Relaxed structures from a DFT study of Ba on La's site in La2O3 (P-3m1)

They can include metastable forms and reference structures, such as a clean host or a free molecule. Learned potentials proposed many of the starting structures, and made any amorphous part.

A periodic cell (BaLa47O72, charge +2, atomic moments summing to 0.9 μB), relaxed in r2SCAN:
120
Lattice="-11.8058 -6.8161 0 0 -13.6322 0 -7.8705 0 12.2532" pbc="T T T"
O -11.812 -13.736 0.037
O -7.867 -13.639 0.031
O -3.958 -6.815 0.036
O -11.812 -15.057 0.751
Ba -11.804 -18.065 1.379
La -9.551 -14.716 1.449
La -2.269 -7.895 1.446
La -5.828 -14.757 1.518
La -3.959 -11.357 1.515
La -11.814 -11.331 1.54
La -7.866 -11.329 1.517
La -9.866 -7.937 1.532
La -5.996 -7.936 1.536
La -7.862 -4.545 1.516
La -3.955 -4.51 1.513
La -1.944 -1.12 1.524
O -9.83 -12.488 2.143
O -1.991 -5.673 2.143
O -7.754 -15.909 2.22
O -5.92 -12.5 2.178
O -2.042 -12.528 2.184
O -11.807 -9.114 2.197
O -7.913 -9.084 2.198
O -4.061 -9.088 2.223
O -9.771 -5.723 2.191
O -5.894 -5.683 2.188
O -3.903 -2.263 2.186
O -13.681 -14.873 3.821
O -9.942 -14.872 3.82
O -11.814 -11.388 3.939
O -11.811 -18.016 3.979
O -5.878 -14.762 3.985
O -7.892 -11.377 3.966
O -3.949 -11.354 3.985
O -9.867 -7.953 4
O -13.753 -7.948 3.991
O -5.951 -7.946 4.005
O -3.933 -4.55 3.968
O -7.871 -4.542 3.986
La -13.76 -19.285 4.573
La -7.867 -15.911 4.631
La -13.777 -12.539 4.578
La -9.851 -12.545 4.58
La -5.911 -12.499 4.615
La -11.815 -9.112 4.638
La -7.902 -9.105 4.642
La -3.951 -9.087 4.633
La -9.864 -5.65 4.579
La -5.906 -5.675 4.622
La -3.917 -2.272 4.623
La -11.804 -15.882 4.889
O -13.798 -17.012 6.141
O -15.679 -13.677 6.076
O -7.946 -13.682 6.099
O -11.801 -13.638 6.091
O -13.768 -10.265 6.11
O -9.856 -10.282 6.114
O -5.911 -10.246 6.127
O -15.745 -6.813 6.146
O -11.805 -6.765 6.123
O -5.917 -3.403 6.128
O -9.815 -17.004 6.155
O -7.892 -6.802 6.174
La -15.765 -18.206 7.606
La -15.707 -11.36 7.589
La -11.803 -11.376 7.608
La -7.896 -11.387 7.621
La -5.916 -7.971 7.611
La -13.78 -7.939 7.606
La -9.85 -7.932 7.602
La -11.831 -4.565 7.638
La -7.865 -4.571 7.632
La -5.902 -1.173 7.637
La -13.815 -14.775 7.668
La -9.801 -14.792 7.685
O -11.806 -9.09 8.245
O -7.89 -9.112 8.238
O -15.771 -15.925 8.282
O -11.812 -15.906 8.253
O -13.77 -12.508 8.284
O -9.835 -12.514 8.319
O -5.943 -12.525 8.284
O -15.731 -9.099 8.27
O -13.784 -5.685 8.282
O -9.855 -5.665 8.301
O -5.868 -5.688 8.261
O -7.853 -2.319 8.339
O -15.755 -18.223 10.032
O -15.721 -11.365 10.047
O -11.817 -11.389 10.039
O -17.732 -14.767 10.076
O -13.78 -14.773 10.079
O -9.842 -14.794 10.093
O -7.879 -11.373 10.143
O -17.695 -7.973 10.076
O -13.783 -7.949 10.055
O -9.843 -7.938 10.072
O -11.834 -4.551 10.063
O -7.864 -4.644 10.147
La -17.698 -19.355 10.729
La -15.738 -15.958 10.711
La -11.82 -15.908 10.734
La -17.631 -12.478 10.673
La -13.76 -12.506 10.731
La -9.866 -12.533 10.743
La -15.728 -9.096 10.729
La -11.831 -9.131 10.69
La -7.887 -9.106 10.653
La -13.804 -5.692 10.729
La -9.911 -5.647 10.701
La -7.86 -2.302 10.769
O -11.816 -13.646 12.228
O -17.707 -10.249 12.235
O -13.816 -10.233 12.233
O -10.116 -10.178 12.238
O -15.726 -6.826 12.238
O -13.74 -3.42 12.234
O -9.843 -3.438 12.231
O -7.878 -0.125 12.226
O -17.437 -17.007 12.25

A periodic cell (BaLa47O72, charge -1), relaxed in r2SCAN:
120
Lattice="-11.8058 -6.8161 0 0 -13.6322 0 -7.8705 0 12.2532" pbc="T T T"
O -3.944 -6.797 0.005
O -5.883 -3.406 0.005
O -1.979 -3.422 0.006
Ba -11.807 -18.173 1.414
La -9.819 -14.763 1.522
La -5.893 -14.763 1.518
La -11.808 -11.365 1.52
La -7.873 -11.358 1.504
La -3.949 -11.342 1.522
La -9.846 -7.966 1.522
La -5.912 -7.944 1.519
La -1.989 -7.939 1.528
La -7.852 -4.528 1.527
La -3.936 -4.542 1.51
La -1.968 -1.156 1.525
O -7.845 -15.891 2.206
O -11.81 -15.75 2.208
O -2.097 -12.572 2.208
O -9.836 -12.489 2.174
O -5.912 -12.494 2.173
O -11.81 -9.11 2.206
O -7.868 -9.092 2.174
O -3.958 -9.069 2.206
O -9.706 -5.749 2.211
O -5.897 -5.677 2.184
O -1.972 -5.672 2.184
O -3.938 -2.277 2.183
O -13.802 -14.758 3.995
O -9.811 -14.76 3.99
O -5.887 -14.755 3.973
O -11.804 -11.377 3.974
O -7.872 -11.359 3.951
O -3.957 -11.336 3.991
O -13.769 -7.976 3.993
O -9.848 -7.978 3.992
O -5.923 -7.942 3.974
O -7.85 -4.523 3.995
O -3.937 -4.543 3.967
O -11.806 -18.173 4.1
La -13.789 -19.316 4.608
La -11.806 -15.884 4.609
La -7.855 -15.893 4.642
La -13.777 -12.491 4.633
La -9.83 -12.493 4.628
La -5.911 -12.488 4.627
La -11.808 -9.103 4.643
La -7.875 -9.096 4.627
La -3.953 -9.076 4.642
La -9.824 -5.688 4.609
La -5.9 -5.677 4.635
La -3.936 -2.274 4.632
O -11.798 -13.623 6.141
O -7.858 -13.6 6.141
O -3.946 -13.627 6.141
O -13.772 -10.245 6.136
O -9.819 -10.249 6.142
O -5.938 -10.226 6.141
O -7.87 -6.827 6.142
O -3.957 -6.804 6.136
O -5.884 -3.394 6.137
O -13.818 -17.015 6.164
O -11.805 -6.864 6.163
O -9.797 -3.378 6.164
La -15.736 -18.17 7.634
La -13.784 -14.782 7.631
La -9.838 -14.773 7.634
La -15.742 -11.359 7.637
La -11.809 -11.376 7.637
La -13.755 -7.951 7.631
La -9.846 -7.948 7.634
La -5.919 -7.94 7.638
La -11.806 -4.542 7.6
La -7.88 -4.526 7.631
La -5.886 -1.128 7.638
La -7.87 -11.359 7.661
O -15.765 -15.9 8.288
O -11.809 -15.908 8.279
O -13.782 -12.506 8.289
O -9.829 -12.494 8.324
O -5.908 -12.486 8.323
O -15.727 -9.088 8.289
O -11.797 -9.108 8.289
O -7.877 -9.096 8.324
O -13.767 -5.677 8.279
O -9.842 -5.673 8.278
O -5.91 -5.666 8.29
O -7.858 -2.251 8.289
O -15.729 -18.186 10.07
O -13.772 -14.773 10.068
O -9.855 -14.77 10.071
O -17.727 -14.744 10.067
O -15.743 -11.358 10.079
O -11.819 -11.383 10.066
O -17.681 -7.948 10.065
O -13.77 -7.944 10.068
O -9.835 -7.932 10.07
O -11.807 -4.541 10.06
O -7.878 -4.54 10.067
O -7.872 -11.358 10.17
La -17.682 -19.328 10.749
La -15.761 -15.906 10.745
La -11.816 -15.908 10.734
La -17.721 -12.479 10.74
La -13.783 -12.511 10.739
La -9.869 -12.508 10.749
La -15.724 -9.084 10.74
La -11.794 -9.099 10.745
La -7.872 -9.053 10.749
La -13.763 -5.682 10.734
La -9.84 -5.666 10.734
La -7.864 -2.251 10.746
O -17.55 -16.926 12.208
O -11.83 -13.643 12.219
O -10.016 -10.142 12.205
O -15.719 -6.826 12.22
O -7.873 -6.785 12.218
O -7.845 -0.189 12.206
O -15.729 -13.622 12.251
O -17.709 -10.239 12.251
O -13.789 -10.214 12.25

A periodic cell (BaLa47O72, atomic moments summing to 0.9 μB), relaxed in r2SCAN:
120
Lattice="-11.8058 -6.8161 0 0 -13.6322 0 -7.8705 0 12.2532" pbc="T T T"
O -5.903 -10.231 0.015
O -1.97 -3.428 0.023
O -2.282 -12.693 1.072
Ba -11.833 -18.201 1.37
La -4.064 -11.238 1.442
La -1.914 -1.33 1.443
La -9.826 -14.783 1.518
La -5.914 -14.784 1.521
La -11.785 -11.414 1.514
La -7.887 -11.371 1.499
La -9.826 -7.978 1.512
La -5.927 -7.926 1.512
La -1.965 -7.946 1.511
La -3.941 -4.572 1.505
La -7.873 -4.533 1.517
O -7.849 -15.9 2.202
O -11.792 -15.794 2.202
O -9.826 -12.515 2.179
O -5.908 -12.499 2.152
O -11.772 -9.161 2.204
O -7.849 -9.108 2.18
O -3.967 -9.038 2.199
O -9.727 -5.746 2.202
O -5.908 -5.676 2.184
O -1.965 -5.667 2.187
O -3.932 -2.295 2.158
O -3.815 -11.407 3.845
O -7.849 -11.373 3.95
O -13.747 -7.841 3.851
O -11.909 -18.245 3.998
O -13.78 -14.772 3.997
O -9.814 -14.78 3.986
O -5.876 -14.761 3.957
O -11.793 -11.387 3.975
O -9.839 -7.98 4.002
O -5.909 -7.948 3.977
O -7.865 -4.529 3.995
O -3.928 -4.538 3.967
La -11.802 -15.928 4.587
La -7.851 -15.897 4.639
La -13.765 -12.503 4.624
La -9.815 -12.506 4.628
La -5.867 -12.484 4.592
La -11.808 -9.101 4.618
La -7.862 -9.104 4.62
La -3.928 -9.098 4.614
La -9.852 -5.687 4.581
La -5.901 -5.679 4.621
La -3.904 -2.257 4.589
La -13.781 -19.323 4.834
O -15.724 -20.433 6.104
O -9.86 -17.042 6.119
O -15.736 -13.646 6.127
O -7.841 -13.608 6.121
O -9.823 -10.262 6.127
O -5.842 -10.27 6.085
O -13.759 -10.172 6.074
O -11.833 -6.849 6.144
O -7.862 -6.827 6.135
O -5.866 -3.393 6.117
O -13.814 -17.056 6.15
O -11.79 -13.642 6.152
La -13.77 -14.768 7.614
La -9.845 -14.774 7.629
La -15.748 -11.354 7.596
La -11.772 -11.383 7.634
La -7.866 -11.384 7.648
La -9.814 -7.951 7.587
La -5.895 -7.945 7.626
La -11.781 -4.546 7.625
La -7.869 -4.547 7.603
La -5.878 -1.137 7.598
La -15.749 -18.159 7.671
La -13.74 -7.98 7.657
O -7.864 -2.263 8.246
O -15.738 -15.891 8.302
O -11.808 -15.915 8.29
O -13.772 -12.484 8.263
O -9.819 -12.511 8.295
O -5.907 -12.495 8.314
O -15.712 -9.099 8.263
O -11.771 -9.117 8.277
O -7.851 -9.119 8.278
O -13.765 -5.686 8.255
O -9.828 -5.671 8.257
O -5.897 -5.677 8.262
O -15.742 -11.357 10.043
O -17.651 -7.976 10
O -9.805 -7.907 9.994
O -7.862 -4.556 10.044
O -15.723 -18.186 10.076
O -17.716 -14.754 10.059
O -13.751 -14.756 10.08
O -9.846 -14.779 10.107
O -11.795 -11.386 10.108
O -13.759 -7.955 10.066
O -11.795 -4.559 10.054
O -7.876 -11.377 10.176
La -17.681 -19.358 10.746
La -11.819 -15.951 10.706
La -17.709 -12.495 10.724
La -13.811 -12.487 10.69
La -15.721 -9.088 10.721
La -11.747 -9.064 10.719
La -7.884 -9.061 10.727
La -13.766 -5.693 10.731
La -9.816 -5.678 10.716
La -7.814 -2.264 10.704
La -15.753 -15.905 10.75
La -9.847 -12.522 10.782
O -17.559 -16.973 12.222
O -11.928 -13.717 12.172
O -15.731 -13.624 12.235
O -17.674 -10.259 12.229
O -9.948 -9.917 12.173
O -19.457 -7.087 12.168
O -15.708 -6.846 12.213
O -11.815 -6.787 12.238
O -7.877 -6.787 12.218
O -13.754 -3.416 12.244

A periodic cell (BaLa23O36, charge +2, net moment 1 μB), relaxed in HSE06 with forces of up to 0.12 eV/Å left:
60
Lattice="7.8705 0 -6.1266 -3.9353 6.8161 -6.1266 3.9353 6.8161 6.1266" pbc="T T T"
O 5.897 5.713 -8.269
O 3.882 9.245 -8.286
O 1.986 5.7 -8.198
La 5.758 8.019 -7.742
La 3.934 4.482 -7.629
La 1.932 7.994 -7.61
O 7.76 13.495 -6.171
O 5.578 3.39 -6.122
O 3.952 6.864 -6.054
O 5.886 10.273 -6.115
O 0.047 6.821 -6.05
O 7.925 6.503 -5.936
O 7.953 5.179 -5.307
Ba 7.744 2.343 -4.733
La 5.673 5.743 -4.698
La 3.868 2.291 -4.582
La -1.983 5.699 -4.607
La 1.92 5.718 -4.599
La 0.05 9.006 -4.553
La 3.973 9.105 -4.571
La 7.9 9.134 -4.591
La 5.935 12.536 -4.506
O -0.017 4.542 -3.991
O -1.95 7.947 -3.969
O 5.929 7.961 -3.997
O 3.859 4.568 -3.912
O 2.016 7.965 -3.899
O 7.888 11.341 -3.931
O 3.984 11.366 -3.902
O 5.748 1.126 -3.841
O 6.042 5.604 -2.33
O 9.745 5.606 -2.275
O 7.876 9.046 -2.233
O -0.028 2.272 -2.08
O 1.948 5.701 -2.115
O 3.992 9.06 -2.141
O 1.979 12.428 -2.082
O 3.821 2.339 -1.972
O -0.01 8.956 -2.022
La -0.03 4.55 -1.609
La 1.906 1.037 -1.487
La 4.02 4.627 -1.543
La 5.972 7.909 -1.546
La 9.802 7.896 -1.509
La 2.054 7.987 -1.515
La 3.974 11.336 -1.464
La -0.039 11.307 -1.441
La 7.881 4.569 -1.224
O 2.261 3.304 -0.129
O 4.007 6.737 0.044
O 7.833 6.803 -0.023
O 5.905 10.137 0.031
O 1.973 10.159 0.021
O 5.962 3.492 0.058
La 2.263 5.793 1.54
La 3.981 9.11 1.524
La 5.945 5.637 1.624
O 2.023 7.962 2.168
O 3.985 4.46 2.264
O 5.871 7.905 2.263

A periodic cell (BaLa23O36, charge +1), relaxed in HSE06 with forces of up to 0.19 eV/Å left:
60
Lattice="7.8705 0 -6.1266 -3.9353 6.8161 -6.1266 3.9353 6.8161 6.1266" pbc="T T T"
O 3.906 9.246 -8.309
O 1.999 5.673 -8.211
O 5.888 5.692 -8.247
La 1.971 7.974 -7.666
La 5.781 8.008 -7.736
La 3.938 4.452 -7.62
O 7.754 13.451 -6.167
O 5.62 3.424 -6.107
O 0.043 6.838 -6.074
O 5.865 10.263 -6.095
O 7.873 6.691 -6.031
O 3.93 6.878 -6.043
O 7.873 5.398 -5.324
Ba 7.82 2.334 -4.772
La 5.601 5.753 -4.672
La 3.917 2.262 -4.6
La -1.983 5.675 -4.589
La 1.892 5.735 -4.582
La -0.002 9.072 -4.583
La 3.941 9.105 -4.567
La 7.899 9.089 -4.571
La 5.95 12.496 -4.526
O -0.022 4.532 -3.966
O -1.936 7.903 -3.956
O 5.902 7.967 -3.964
O 5.814 1.075 -3.911
O 3.803 4.544 -3.928
O 1.984 7.975 -3.899
O 7.898 11.304 -3.915
O 3.969 11.36 -3.892
O 5.994 5.584 -2.312
O 9.73 5.568 -2.295
O 3.943 2.263 -2.153
O 7.884 9.009 -2.203
O 1.927 5.709 -2.113
O 3.967 9.055 -2.143
O 2.01 12.493 -2.059
O -0.003 2.263 -2.044
O -0.027 8.992 -2.022
La -0.022 4.543 -1.553
La 2.015 1.12 -1.474
La 3.944 4.508 -1.513
La 9.826 7.849 -1.539
La 5.939 7.888 -1.53
La 2.021 7.991 -1.525
La 3.973 11.334 -1.455
La -0.011 11.333 -1.434
La 7.853 4.561 -1.239
O 5.944 3.467 0.046
O 7.827 6.771 -0.022
O 5.874 10.12 -0.008
O 1.976 10.171 0.017
O 2.28 3.469 0.058
O 4.012 6.739 0.065
La 2.28 5.694 1.475
La 3.98 9.092 1.542
La 5.954 5.672 1.636
O 2.029 7.938 2.167
O 4.048 4.495 2.315
O 5.887 7.933 2.259

A periodic cell (BaLa23O36, net moment 1 μB), relaxed in HSE06:
60
Lattice="7.8705 0 -6.1266 -3.9353 6.8161 -6.1266 3.9353 6.8161 6.1266" pbc="T T T"
O 1.987 5.805 -8.413
O 5.904 5.721 -8.305
O 3.829 9.012 -8.262
La 5.901 7.97 -7.665
La 3.965 4.583 -7.637
La 1.96 7.931 -7.402
O 5.756 3.74 -6.161
O 1.972 3.478 -6.094
O 0.064 6.783 -6.146
O 3.872 6.814 -6.082
O 7.85 6.858 -6.098
O 1.936 10.186 -6.086
O 5.873 10.2 -6.068
O 5.56 0.935 -5.057
Ba 7.85 2.229 -4.758
La 3.813 2.407 -4.651
La 5.948 12.308 -4.672
La -1.947 5.678 -4.604
La 5.895 5.687 -4.594
La 7.87 9.035 -4.577
La 3.925 9.085 -4.589
La 1.951 5.694 -4.521
La -0.011 9.133 -4.541
O 3.94 11.347 -3.972
O 0.016 4.521 -3.878
O 3.912 4.592 -3.864
O 7.887 4.646 -3.926
O -1.852 7.916 -3.913
O 1.959 7.962 -3.923
O 5.885 7.965 -3.913
O 7.91 11.289 -3.934
O 4.061 2.213 -2.267
O 3.934 9.122 -2.167
O 2.047 12.506 -2.22
O 1.951 5.708 -2.101
O 5.919 5.689 -2.078
O 9.84 5.68 -2.08
O 0.009 9.121 -2.112
O 7.86 9.061 -2.093
O -0.011 2.262 -2.031
La 7.86 4.469 -1.576
La 2.02 1.13 -1.52
La 3.925 4.519 -1.467
La -0.034 4.587 -1.475
La 1.968 7.98 -1.471
La 5.846 7.967 -1.521
La 0.073 11.403 -1.483
La 3.987 11.399 -1.529
La 9.816 7.938 -1.44
O 7.737 6.738 -0.056
O 0.255 13.39 -0.059
O 2.177 3.421 -0.044
O 3.923 6.867 0.029
O 2.043 10.21 0.02
La 5.894 5.683 1.533
La 1.975 5.699 1.559
La 3.893 9.099 1.562
O 3.944 4.594 2.219
O 1.966 7.949 2.212
O 5.873 7.983 2.178

A periodic cell (BaLa23O36, charge -1), relaxed in HSE06:
60
Lattice="7.8705 0 -6.1266 -3.9353 6.8161 -6.1266 3.9353 6.8161 6.1266" pbc="T T T"
O 1.979 5.637 -8.299
O 5.92 5.683 -8.262
O 3.935 9.091 -8.132
La 1.956 7.91 -7.67
La 5.947 7.968 -7.668
La 3.96 4.521 -7.625
O 5.703 3.441 -6.167
O 0.019 6.762 -6.167
O 3.897 6.746 -6.08
O 5.983 10.232 -6.079
Ba 7.87 2.272 -4.699
La 3.933 9.088 -4.67
La 3.915 2.257 -4.596
La -1.946 5.675 -4.595
La 1.965 5.696 -4.622
La 5.844 5.676 -4.607
La 0.024 9.141 -4.608
La 7.857 9.083 -4.622
La 5.931 12.447 -4.607
O 5.887 7.945 -3.996
O 1.967 7.97 -3.994
O 3.948 11.351 -3.997
O 5.784 1.041 -3.933
O 0.015 4.529 -3.912
O 3.894 4.522 -3.933
O 7.849 4.697 -3.933
O -1.826 7.898 -3.928
O 7.908 11.34 -3.932
O 1.957 5.721 -2.196
O 5.856 5.691 -2.17
O 0.031 9.127 -2.17
O 3.935 9.091 -2.238
O 7.839 9.063 -2.197
O 2.007 12.487 -2.202
O -0.002 2.275 -2.063
O 3.927 2.257 -2.142
O 9.829 5.699 -2.135
La 1.979 1.093 -1.505
La 3.897 4.532 -1.498
La 0.03 4.581 -1.507
La 7.837 4.577 -1.542
La 1.978 7.977 -1.528
La 5.874 7.954 -1.527
La 9.791 7.967 -1.508
La 3.946 11.339 -1.527
La 0.011 11.398 -1.498
O 5.855 3.473 0.042
O 2.097 3.559 -0.038
O 7.808 6.83 -0.042
O 0.043 6.869 -0.044
O 3.92 6.889 0.004
O 2.036 10.206 -0.002
O 5.845 10.179 0.002
O 0.088 13.446 -0.041
La 1.965 5.707 1.533
La 5.913 5.678 1.503
La 3.935 9.09 1.538
O 3.934 4.593 2.195
O 5.879 7.949 2.212
O 1.972 7.976 2.213

A periodic cell (BaLa23O36, net moment 1 μB), relaxed in HSE06:
60
Lattice="7.8705 0 -6.1266 -3.9353 6.8161 -6.1266 3.9353 6.8161 6.1266" pbc="T T T"
O 1.955 5.594 -8.295
O 5.903 5.691 -8.257
O 3.81 9.161 -7.924
La 1.878 7.835 -7.671
La 3.958 4.51 -7.613
La 5.922 7.957 -7.602
O 2.042 10.173 -6.203
O 5.73 3.458 -6.14
O 3.922 6.724 -6.064
O -0.018 6.822 -6.136
O 6.025 10.242 -6.084
Ba 7.823 2.293 -4.681
La 3.969 9.046 -4.666
La 3.93 2.279 -4.598
La -1.975 5.683 -4.582
La 1.962 5.69 -4.627
La 5.865 5.666 -4.6
La -0.06 9.052 -4.573
La 7.876 9.082 -4.613
La 5.939 12.425 -4.616
O 5.905 7.936 -3.981
O 1.955 7.981 -4.007
O 3.919 11.326 -4.025
O 5.773 1.02 -3.912
O 3.892 4.533 -3.923
O -0.003 4.552 -3.926
O 7.896 4.716 -3.925
O -1.911 7.919 -3.86
O 7.911 11.334 -3.914
O 1.95 5.724 -2.199
O 9.918 5.702 -2.2
O -0.003 9.107 -2.176
O 3.937 9.072 -2.235
O 7.859 9.051 -2.181
O 2.018 12.523 -2.211
O -0.007 2.294 -2.088
O 3.922 2.276 -2.144
O 5.867 5.679 -2.144
La 7.915 4.68 -1.561
La 1.963 1.136 -1.492
La 0.003 4.593 -1.509
La 3.866 4.557 -1.529
La 1.964 7.98 -1.536
La 5.883 7.957 -1.522
La 9.825 7.965 -1.525
La 3.925 11.309 -1.543
La 0.053 11.383 -1.513
O 2.088 3.519 -0.051
O 7.851 6.801 -0.057
O 0 6.874 -0.066
O 3.925 6.881 0.005
O 2.013 10.22 -0.033
O 5.847 10.181 0.012
O 0.062 13.453 -0.035
La 2.022 5.703 1.494
La 5.948 5.764 1.53
La 3.936 9.113 1.525
O 4.03 4.534 2.086
O 1.987 7.972 2.186
O 5.891 7.973 2.205

A periodic cell (BaLa23O36, charge +3), relaxed in HSE06 with forces of up to 0.15 eV/Å left:
60
Lattice="7.8705 0 -6.1266 -3.9353 6.8161 -6.1266 3.9353 6.8161 6.1266" pbc="T T T"
O 1.891 5.823 -8.425
O 5.879 5.623 -8.234
O 3.85 9.088 -8.217
La 3.832 4.617 -7.68
La 5.839 7.913 -7.607
La 1.97 7.964 -7.352
O -3.519 6.71 -6.254
O 5.743 3.382 -6.102
O 1.995 3.499 -6.058
O 0.019 6.831 -6.127
O 3.867 6.796 -6.122
O 7.797 6.873 -6.11
O 1.842 10.164 -6.096
O 5.766 10.238 -5.964
O 7.124 0.269 -5.73
La 3.815 2.397 -4.756
Ba 7.979 2.436 -4.65
La 5.864 5.715 -4.569
La 7.773 9.088 -4.623
La 5.675 12.251 -4.622
La -1.911 5.61 -4.505
La 1.953 5.661 -4.505
La -0.022 9.098 -4.541
La 3.855 9.06 -4.531
O 7.814 11.391 -4.013
O 3.922 4.587 -3.898
O 7.884 4.752 -3.9
O -1.911 7.856 -3.864
O 1.917 7.928 -3.893
O 5.825 7.954 -3.908
O 3.762 11.307 -3.891
O 0.012 4.514 -3.835
O 4.164 2.18 -2.412
O 7.745 9.139 -2.178
O 1.931 12.571 -2.172
O -0.013 2.243 -2.058
O 1.945 5.674 -2.073
O 5.907 5.713 -2.07
O 9.87 5.731 -2.064
O -0.053 9.109 -2.063
O 3.886 9.112 -2.096
La 2.131 1.233 -1.614
La 9.695 8.062 -1.553
La 3.95 4.497 -1.493
La 7.857 4.541 -1.52
La 1.926 7.935 -1.452
La 5.802 7.975 -1.498
La 0.013 11.331 -1.533
La 3.865 11.419 -1.469
La 0.001 4.545 -1.443
O 2.194 3.343 -0.084
O 2.017 10.329 0.029
O 3.896 6.852 0.076
O 7.978 6.91 0.205
La 5.825 5.742 1.533
La 3.884 9.105 1.55
La 2.006 5.776 1.574
O 5.869 8.034 2.14
O 3.905 4.563 2.231
O 1.899 8.021 2.177

A periodic cell (BaLa23O36, charge +3, net moment 2 μB), relaxed in HSE06 with forces of up to 0.26 eV/Å left:
60
Lattice="7.8705 0 -6.1266 -3.9353 6.8161 -6.1266 3.9353 6.8161 6.1266" pbc="T T T"
O 1.829 5.849 -8.427
O 3.857 9.056 -8.224
O 5.878 5.527 -8.149
La 3.732 4.69 -7.714
La 5.861 7.876 -7.587
La 1.96 7.986 -7.334
O -3.513 6.71 -6.233
O 5.891 3.409 -6.078
O 1.988 3.494 -6.055
O -0.007 6.843 -6.133
O 3.846 6.792 -6.12
O 7.816 6.853 -6.113
O 5.768 10.265 -5.974
O 7.12 0.248 -5.78
La 3.753 2.37 -4.743
Ba 8.038 2.377 -4.638
La 7.785 9.157 -4.622
La 5.625 12.265 -4.629
La -1.889 5.57 -4.462
La 1.989 5.674 -4.519
La 5.916 5.782 -4.541
La -0.037 9.066 -4.527
La 3.858 9.079 -4.525
O 7.782 11.451 -3.996
O 3.974 4.584 -3.94
O 7.869 4.708 -3.915
O 1.926 7.943 -3.899
O 5.856 8.004 -3.895
O 3.713 11.309 -3.886
O 0.047 4.513 -3.837
O -1.895 7.802 -3.819
O 4.157 2.188 -2.422
O 1.877 12.58 -2.167
O -0.027 2.209 -2.06
O 2.002 5.678 -2.094
O 9.843 5.717 -2.1
O 5.93 5.75 -2.059
O -0.053 9.089 -2.067
O 3.889 9.123 -2.084
O 7.789 9.204 -2.117
La 2.133 1.24 -1.622
La 9.684 7.998 -1.616
La 0.09 4.528 -1.467
La 3.989 4.496 -1.514
La 7.848 4.503 -1.549
La 1.928 7.942 -1.451
La 5.809 8.01 -1.489
La -0.016 11.308 -1.548
La 3.806 11.435 -1.462
O 2.177 3.346 -0.097
O 5.791 3.361 0.001
O 3.898 6.862 0.11
O 1.984 10.316 0.053
O 8.043 6.986 0.226
La 5.77 5.722 1.53
La 1.974 5.755 1.537
La 3.867 9.09 1.547
O 5.865 8.03 2.131
O 3.883 4.535 2.22
O 1.869 8.009 2.159

A periodic cell (BaLa23O36, charge +3), relaxed in DD-RSH-CAM with forces of up to 0.30 eV/Å left:
60
Lattice="7.8705 0 -6.1266 -3.9353 6.8161 -6.1266 3.9353 6.8161 6.1266" pbc="T T T"
O 1.871 5.832 -8.42
O 5.899 5.586 -8.219
O 3.857 9.091 -8.211
La 3.815 4.637 -7.685
La 5.831 7.877 -7.622
La 1.976 7.965 -7.339
O -3.451 6.706 -6.223
O 5.71 3.328 -6.087
O 1.999 3.509 -6.072
O 0.018 6.83 -6.148
O 3.871 6.786 -6.14
O 7.786 6.877 -6.093
O 1.842 10.148 -6.07
O 5.761 10.268 -5.956
O 7.227 0.235 -5.823
La 3.827 2.418 -4.765
Ba 7.96 2.462 -4.631
La 5.875 5.737 -4.552
La -0.051 9.079 -4.56
La 7.746 9.11 -4.628
La 5.651 12.265 -4.604
La -1.877 5.551 -4.475
La 1.972 5.663 -4.491
La 3.835 9.07 -4.527
O 7.811 11.442 -4.032
O 3.936 4.614 -3.876
O 7.893 4.752 -3.877
O -1.955 7.808 -3.907
O 1.907 7.927 -3.894
O 5.802 7.96 -3.908
O 3.747 11.325 -3.88
O 0.041 4.488 -3.823
O 4.175 2.198 -2.411
O 7.717 9.168 -2.208
O 1.884 12.574 -2.159
O 1.96 5.67 -2.058
O -0.084 9.083 -2.102
O 3.871 9.116 -2.104
O 0.001 2.205 -2.049
O 5.928 5.734 -2.019
O 9.886 5.747 -2.045
La 2.163 1.247 -1.653
La 9.661 8.099 -1.572
La -0.009 11.283 -1.565
La 3.969 4.5 -1.487
La 7.871 4.543 -1.521
La 1.906 7.937 -1.463
La 5.781 8.004 -1.513
La 3.842 11.425 -1.456
La 0.033 4.52 -1.443
O 2.189 3.316 -0.097
O 1.994 10.317 0.006
O 3.885 6.866 0.131
O 8.12 6.976 0.227
La 5.786 5.73 1.541
La 1.994 5.801 1.579
La 3.89 9.072 1.553
O 5.881 8.013 2.119
O 3.889 4.549 2.222
O 1.876 8.039 2.171

A periodic cell (BaLa23O36, charge +3, net moment 2 μB), relaxed in DD-RSH-CAM with forces of up to 0.42 eV/Å left:
60
Lattice="7.8705 0 -6.1266 -3.9353 6.8161 -6.1266 3.9353 6.8161 6.1266" pbc="T T T"
O 1.824 5.845 -8.427
O 5.884 5.519 -8.159
O 3.858 9.045 -8.238
La 3.73 4.692 -7.725
La 5.871 7.863 -7.607
La 1.959 7.979 -7.337
O -3.488 6.699 -6.207
O 5.841 3.43 -6.086
O 1.999 3.498 -6.058
O 0 6.839 -6.142
O 3.838 6.787 -6.129
O 7.809 6.854 -6.106
O 5.755 10.274 -5.972
O 7.15 0.214 -5.823
La 3.73 2.379 -4.737
Ba 8.066 2.361 -4.651
La 7.784 9.16 -4.622
La 5.626 12.269 -4.626
La -1.874 5.564 -4.453
La 2 5.676 -4.511
La 5.908 5.796 -4.534
La -0.04 9.068 -4.524
La 3.846 9.084 -4.526
O 7.789 11.454 -4.005
O 3.982 4.592 -3.916
O 7.852 4.689 -3.925
O 1.919 7.941 -3.895
O 5.846 8.01 -3.9
O 3.713 11.314 -3.895
O 0.063 4.509 -3.826
O -1.871 7.793 -3.818
O 4.141 2.192 -2.414
O 1.87 12.575 -2.172
O 2.009 5.676 -2.085
O 9.826 5.711 -2.112
O -0.046 9.1 -2.061
O 3.883 9.129 -2.095
O 7.778 9.203 -2.146
O -0.041 2.215 -2.039
O 5.945 5.761 -2.043
La 2.129 1.235 -1.622
La 7.847 4.479 -1.559
La 9.667 7.988 -1.619
La 0.099 4.536 -1.468
La 4.001 4.493 -1.504
La 1.928 7.944 -1.453
La 5.799 8.03 -1.5
La -0.022 11.311 -1.549
La 3.796 11.438 -1.469
O 2.181 3.333 -0.112
O 5.788 3.345 0.006
O 3.889 6.877 0.125
O 2.002 10.315 0.054
O 8.114 7.05 0.252
La 5.758 5.717 1.55
La 1.961 5.753 1.545
La 3.859 9.089 1.561
O 5.856 8.027 2.138
O 3.877 4.537 2.222
O 1.863 8.007 2.16
